Simulation summary

formula & space group & system & method & remark & E_form [eV/atom] & experiment \\
\hline
TaNb2Cr3N6 & P31m & - & r2SCAN & - & -0.75 & - \\
Ni3Al4 & No. 166 & - & PBEsol & - & -0.22 & - \\
AgBiPCl & No. 160 & two-dimensional structure, 1L & PBEsol+D3 & - & -0.04 & - \\
Ge2BiSb3Te2Se6 & No. 8 & - & PET-OMat-S (machine-learned potential) & - & -0.16 & - \\
Mg2CdZnSO3 & No. 6 & - & r2SCAN & doubtful: it includes the strain energy of another functional's geometry & -1.90 & - \\
Pd4AuAgSn4 & No. 6 & - & revTPSS & - & -0.45 & - \\
RuRhO4 & P21/c & - & PBE & - & -0.93 & - \\
MoPt2-type VPt2 & - & - & PW91+SOC & doubtful: it includes the strain energy of another functional's geometry & -0.52 & formation enthalpy -111.6 kJ/mol (direct synthesis calorimetry at 1473 K) \\